We ran r²SCAN on the (010) surface of PtNiGe2 in P21/c (11.9 Å film) (remark: doubtful: it includes the strain energy of another functional's geometry) and found that its surface energy is 1.09 J/m². We ran GGA-PBE on orthorhombic BaSi₂ and found that its energy of formation is -0.36 eV per atom. In experiments on it, the formation enthalpy is -140 kJ/mol (powder, Knudsen effusion vapour pressures). We ran r²SCAN on InGa3Al4 in Pm (remark: doubtful: the cell and its end members may not have kept one structure) and found that its energy of mixing from GaAl and InAl in the Pm structure is 29.47 meV/atom. When the neutral Hᵢ defect in orthorhombic C in Fmmm, no. 69 (24-atom cell, μi = μi(pure element)) is calculated with rev-vdW-DF2, the defect formation energy is 1.60 eV. We ran GGA-PBE on rhombohedral titanium ruthenium vanadium oxide (TiRuV₂O₆) in R3, no. 146 and found that its energy of formation is -2.08 eV per atom. When monoclinic gallium aluminum antimonide (GaAlSb₂) in Cm, no. 8 is calculated with GGA-PBE, the lattice constant a is 7.610 Å, the lattice constant b is 4.401 Å, the lattice constant c is 7.608 Å, the density is 4.699 g/cm³, the mean distance to the nearest neighbour is 2.691 Å and the mean distance from Sb to its 4 nearest neighbours is 2.693 Å. When the In_Zn defect in tetragonal zinc chromium oxide (ZnCr₂O₄) in I4₁/amd, no. 141 (1/4 substitution) is calculated with GGA-PBEsol, the substitution energy is 1.85 eV. We ran GGA-PBE on the neutral V_Si defect (site 2 of 4) in monoclinic SiGe in Pm, no. 6 (32 atoms per supercell) and found that its mean outward shift of the defect site's first shell of neighbours is -0.277 Å and its largest shift of a host atom is 0.388 Å. We ran DFT-LDA on the Sb_Sn defect (site 2 of 2) in hexagonal tin carbide (SnC) in P6₃mc, no. 186 (1/16 substitution) (remark: doubtful: it includes the strain energy of another functional's geometry) and found that its substitution energy is 1.97 eV. We ran SevenNet-0 (machine-learned potential) on In3Al2P5 in Imm2 and found that its transverse speed of sound in a polycrystal is 2.801 km/s and its elastic Debye temperature is 323.3 K. We ran GGA-PBEsol on Mo substituting for Ti (site 1 of 2) in Ti2HfCN2 in Imm2 (1 in 10) and found that its lattice constant a is 3.085 Å, its lattice constant b is 4.332 Å, its lattice constant c is 9.264 Å, its mean distance from the doped site to its 6 nearest neighbours is 2.206 Å and its change in volume per atom is 0.203 %. We ran MACE-MPA-0+D3(BJ) (machine-learned potential) on a sheet of CdI2-type MgI₂ in P-3m1, no. 164 (1L) and found that its cleavage energy is 0.20 J/m². We ran GGA-PBEsol on rock-salt PbTe and found that its highest zone-centre vibration of the computed cell is 83.86 cm⁻¹. When B20 CoSi(001) surface (13.3 Å thick film) is calculated with DFT-LDA (remark: doubtful: it includes the strain energy of another functional's geometry), the surface energy is 2.38 J/m². When Ge substituting for As in Al2PAs in R3m (1 in 7) is calculated with PET-OMAD-S+D3(BJ) (machine-learned potential), the substitution energy is 1.79 eV. We ran DFT-LDA on the (11-20) surface of YScAlN3 in P3m1 (4.7 Å film) and found that its electron affinity is 3.12 eV. When a sheet of Sc₂SeS₂ is calculated with GGA-PBEsol, the lattice constant a is 3.716 Å, the mean distance to the nearest neighbour is 2.556 Å, the height between the outermost atoms is 5.948 Å and the mean distance from S to its 3 nearest neighbours is 2.584 Å. We ran GGA-PBE on the (110) surface of diamond-cubic Ge in Fd-3m (8.0 Å film, hydrogen-capped) and found that its surface energy relative to the bulk and H2 molecules is 0.354 J/m². When the neutral V_Mg defect (site 3 of 3) in orthorhombic magnesium zinc oxide (Mg₅ZnO₆) in Cmmm, no. 65 (24 atoms per supercell) is calculated with GGA-PBEsol (remark: doubtful: the moment doesn't fit the electron count, so bands are partly filled on this k-mesh), the net spin moment of the cell is 1.107 μB and the largest spin moment on one atom is 0.133 μB. When the Bi_Se defect in trigonal Se in P3₂21, no. 154 (+1.6% biaxial strain in the (0001) plane, 1/27 doping) is calculated with GGA-PBEsol, the lattice constant a is 4.123 Å, the lattice constant c is 5.121 Å, the mean distance from the doped site to its 2 nearest neighbours is 2.750 Å and the change in volume per atom is 0.991 %. When the neutral V_Nb defect (site 1 of 2) in alpha-Nb₂C in Pnma, no. 62 (24 atoms per supercell) is calculated with GGA-PBE, the density of states within about 0.4 eV of the Fermi level is 0.560 states/eV per atom. When the (100) surface of Ni4GeSi in Pmn21 (7.5 Å film) is calculated with GGA-PBEsol, the work function is 5.01 eV. We ran HSE06@PBE on orthorhombic magnesium zinc oxide (MgZn₃O₄) in Amm2, no. 38 and found that its computed band gap is 3.11 eV. Measurements on Mg0.25Zn0.75O (alloy, wurtzite, P63mc) find a band gap of 3.8 eV (film, 300 K, optical absorption). When the (100) surface of Ca4Bi2O in I4/mmm (4.7 Å film) is calculated with r²SCAN, the ionization potential is 3.35 eV. When Sc6AlIn3N10 in Pm is calculated with PET-MAD-S 1.6 (machine-learned potential), the transverse speed of sound in a polycrystal is 4.792 km/s and the elastic Debye temperature is 703.0 K. When Mg2Zn2SiGeO8 in Cm is calculated with rigid-ion Morse (force field), the volume is 10.9 Å³ per atom. We ran DFT-LDA on the (11-20) facet of hexagonal zinc tin nitride (ZnSnN₂) in P-6m2, no. 187 (5.4 Å thick film) and found that its density of states within about 0.2 eV of the Fermi level is 0.303 states/eV per atom. We ran HSE06@PBE on rhombohedral MgSiN₂(11-20) surface in R3m, no. 160 (7.7 Å thick film) and found that its ionization potential is 5.76 eV. We ran GGA-PBEsol on a neutral Si vacancy (site 9 of 11) in GeSi11 in Cm (36-atom cell) (remark: doubtful) and found that its net spin moment of the cell is 0.500 μB and its largest spin moment on one atom is 0.093 μB. We ran r²SCAN on B2 AgCd and found that its volume is 18.8 Å³ per atom. When it is measured, the volume is 18.46 Å³/atom (diffraction). When the (010) surface of SnGe2N4 in P21/m (6.4 Å film) is calculated with DFT-LDA, the surface energy is 2.03 J/m². We ran RPBE on trigonal K₂GeF₆ in P-3m1, no. 164 (remark: doubtful: it includes the strain energy of another functional's geometry) and found that its energy of formation is -2.69 eV per atom. As measured, K2GeF6 (P-3m1) has a formation enthalpy of -2603 kJ/mol (298 K).